[TASK] monoclinic Bi2GaSbTe6 (Pm), cell parameters taken from Bi2InSbTe6: theoretical minimum direct band gap = 1.024 eV
[PET-OMat-S (machine-learned potential)] WGeO4 (P4/mmm): lowest optical-branch frequency at the BZ center (negative for an imaginary mode) = -171.2 cm-1
[rVV10] triclinic C7H8O2Te (P-1), uniaxially strained by -0.75% along [010]: atomic volume = 10.5 A^3/atom
[HSE06 hybrid DFT] tetragonal Ba2TlO3F (P4/nmm), cell parameters taken from Ba2InO3F: average nearest-neighbour interatomic distance = 2.318 Å, average nearest-neighbor distance at the 5-coordinate Tl site = 2.143 Å
[rSCAN] In2Se (Pn-3m): atomic volume = 51.9 A^3/atom
[r2SCAN meta-GGA] rhombohedral BaCaPBr (R-3m): polycrystalline shear modulus in the Voigt-Reuss-Hill approximation = 11.89 GPa, Young's modulus (Voigt–Reuss–Hill average) = 30.53 GPa, C11 = 52.46 GPa, C12 = 28.84 GPa, C13 = 19.82 GPa
[PET-OMat-S (machine-learned potential)] antiperovskite Y3TlC (Pm-3m): polycrystalline shear modulus in the Voigt-Reuss-Hill approximation = 63.86 GPa, Young's modulus (Voigt–Reuss–Hill average) = 149.5 GPa, C11 = 167.5 GPa, C12 = 29.83 GPa, C44 = 60.73 GPa, ν (Hill average) = 0.171
[GGA-PBEsol] rhombohedral Y5La3Sb8 (R-3m): formation energy per atom = -1.21 eV/atom
[PET-OMAD-S (machine-learned potential)] InTe (Fm-3m), -1.2% uniaxial strain along [111]: atomic volume = 28.9 A^3/atom; vs expt.: unstrained InTe (Fm-3m): volume 29.22 Å³/atom (diffraction)
[GGA-PBEsol] orthorhombic Cu3TeF8 (C222): formation energy per atom = -1.44 eV/atom
[rSCAN] trigonal CdZrN2 (P3m1): theoretical band gap = 1.54 eV
[GGA-PBEsol] orthorhombic Ta4IrAg3 (Pmmm): density of electronic states g(E) within roughly 0.2 eV on either side of the Fermi level = 0.728 states/eV per atom, polycrystalline shear modulus in the Voigt-Reuss-Hill approximation = 75.05 GPa, Young's modulus (Voigt–Reuss–Hill average) = 200.6 GPa, ν (Hill average) = 0.337, aggregate compressional wave velocity VP = 4.419 km/s, polycrystalline shear wave velocity = 2.192 km/s
[GGA-PBEsol] La12AlSn3 (P4/mmm): density of electronic states g(E) within roughly 0.4 eV on either side of the Fermi level = 1.164 states/eV per atom
[GGA-PBEsol] cubic MgErNi4 (F-43m): volumetric mass density = 8.690 g cm⁻³, average nearest-neighbour interatomic distance = 2.561 Å, cell length a = 6.882 Å, average nearest-neighbor distance at the 16-coordinate Er site = 2.886 Å; vs expt.: a = 6.963 Å (powder X-ray diffraction)
[HSE06 hybrid DFT] orthorhombic Sr2TiSnO6 (Pmm2): atomic volume = 12.7 A^3/atom
[evGW0@r²SCAN] BaSrLaTaO6 (Cm): theoretical minimum direct band gap = 5.772 eV, median optical excitation energy = 10.27 eV